DFT results

formula	space group	system	theory	volume per atom [Å³/atom]	experimental value
AuTi2N MAX phase	-	nonmagnetic calculation	r²SCAN	13.3	-
Bi2Sr4Se	#122	-	r2SCAN+rVV10	34.8	-
V5Ca3O12	#167	-	r2SCAN+U	12.0	-
β-Zn2BaAs2	#139	-	r2SCAN+rVV10	22.6	Zn2BaAs2 (Pnma): volume 23.19 Å³/atom (diffraction)
Th2Si3S	#63	-	LDA	21.1	-
Ir8Sr3NaKSi8	#65	-	r2SCAN+rVV10	18.6	-
AlBe2AgTe4	#31	-	r2SCAN+rVV10	26.1	-
Ti3Rh2Cl18	#98	-	r2SCAN+U	25.7	-
GaAlO3	Pna21	-	HSE	9.5	-
MnNiF8	#13	-	r2SCAN+rVV10	10.8	-
Eu6TeO12	#148	-	r²SCAN	14.4	-
Ga15Si2N15	#160	-	r²SCAN	11.8	-